- Cu3Se2 (R32), +1.2% biaxial strain in the (0001) plane: HSE06 hybrid DFT DOS near E_F (about ±0.2 eV) 0.590 states/eV per atom
- MgCo2O4 (#227): OFR2 (remark: doubtful: it includes the strain energy of another functional's geometry) formation enthalpy -1.75 eV/atom
- C7H4Cl2O (P21): HISS (remark: doubtful) orientationally averaged effective hole mass (harmonic average) 2.677 m0
- VPd5As (#123): DFT (PBEsol) Hill-averaged shear modulus G_H 65.15 GPa, Hill Young's modulus E_H 174.9 GPa, C11 249.3 GPa, C12 155.0 GPa, C13 153.1 GPa, C33 244.0 GPa
- BiS2 (#12), uniaxial [001] strain of -0.8%: GW (G₀W₀@r2SCAN) theoretical energy gap 1.57 eV [measured: unstrained BiS2 (C2/m): optical gap 1.1 eV (at an unstated temperature, by UV-Vis-NIR spectroscopy)]
- Pb4SSeTe2 (#74), ordering with Imma symmetry, 46% of pairs unlike: PET-OMat-S (machine-learned potential) atomic volume 31.9 A^3/atom
- LiAgPb2S3 (#8): PET-MAD-S 1.6 (machine-learned potential) incompressibility 28 GPa
- In3As2Sb (#157): DFT (PBEsol) atomic volume 30.3 A^3/atom
- C10F4N4S4 (#14): r2SCAN meta-GGA average electron effective mass 4.75 m0
- Cr6CoNi (#187): DFT (PBEsol) crystal density 8.086 g cm⁻³, average distance from each atom to its closest neighbor 2.456 Å, a-axis lattice constant 2.462 Å, length of lattice vector c 16.81 Å, mean bond length between the Cr site and its 12 nearest neighbours 2.511 Å
- GeSiO4 (#113), +0.8% biaxial strain parallel to (100): rigid-ion Morse (force field) energy relative to the unstrained structure 2.029 meV per atom, avg. in-plane stress (+ = tension) 4.527 GPa
- Hf4C2AsS (#187): r2SCAN meta-GGA DOS near E_F (about ±0.2 eV) 0.327 states/eV per atom
- Cs2MoI6 (#164), constrained to the Cs2UI6 lattice: DFT (PBEsol) net magnetic moment μ 0.22 μB/atom
- Heusler MnCo2Si (#225), (111) in-plane biaxial strain of +2%, no out-of-plane cell relaxation: DFT (PBEsol) average distance from each atom to its closest neighbor 2.404 Å, shortest Mn–X distance (X in the first shell) 2.414 Å, longest center-to-vertex distance in the Mn coordination polyhedron 2.448 Å
- beta-InSe (#194), at 2 GPa: HSE06+D3 a-axis lattice constant 3.967 Å, length of lattice vector c 16.47 Å, crystal density 5.735 g cm⁻³, average distance from each atom to its closest neighbor 2.617 Å, shortest Se–X distance (X in the first shell) 2.617 Å, longest center-to-vertex distance in the Se coordination polyhedron 2.617 Å [measured: InSe (P63/mmc) at ambient pressure: a = 4, c = 16.62 Å (powder, X-ray diffraction); InSe (hexagonal, P63/mmc) at ambient pressure: density 5.55 g/cm³]
- Ti3Ru3C4 (P3m1): HSE03 theoretical energy gap 0.35 eV
- CuSnBi (#166): r2SCAN+SOC atomic volume 24.8 A^3/atom
- C2H12Ga2N2 (P21/c), at 2 GPa: rVV10 (remark: doubtful) orientationally averaged effective hole mass (harmonic average) 1.809 m0
- Ti2AlC MAX phase (P63/mmc): optB88-vdW DOS near E_F (about ±0.2 eV) 0.357 states/eV per atom
- CaAgAs (#187): r2SCAN meta-GGA formation enthalpy -0.79 eV/atom
- YCr2AlO6 (R3): WC (remark: doubtful: it includes the strain energy of another functional's geometry) formation enthalpy -2.80 eV/atom
- C16H4Cl4N4 (#2): PBE0 theoretical energy gap 2.96 eV
- TiSn2SSe5 (#156): GW (G₀W₀@PBE) theoretical energy gap 1.00 eV
- BeZn4Se2Te3 (#160): SevenNet-0 (machine-learned potential) Hill-averaged shear modulus G_H 14.79 GPa, Hill Young's modulus E_H 40.28 GPa, C11 72.28 GPa, C12 38.37 GPa, C13 32.66 GPa, C33 85.36 GPa
- Ni8Al2P (#71), uniaxial [100] strain of -1.2%: DFT (PBEsol) atomic volume 11.1 A^3/atom
- C2N2S2Se (Pnma), at 0.5 GPa: r2SCAN+D4 theoretical energy gap 2.32 eV
- Si2AsP (#38): r2SCAN meta-GGA atomic volume 17.2 A^3/atom
- Cm3CdO4 (#166): LDA (VWN) maximum local spin moment 6.508 μB
- 3R-NbS2, at 2 GPa: rev-vdW-DF2 DOS near E_F (about ±0.2 eV) 0.911 states/eV per atom, Fermi velocity averaged over the Fermi surface 2.407 10⁵ m/s
- HfTaSi2C4 (#156): r2SCAN-L atomic volume 12.7 A^3/atom
- MnPtRh2 (#123), at 2.5 GPa: r2SCAN meta-GGA net magnetic moment μ 0.98 μB/atom
- AgNa2VSe4 (#121), constrained to the KNa2VSe4 lattice: rSCAN orientationally averaged effective hole mass (harmonic average) 0.854 m0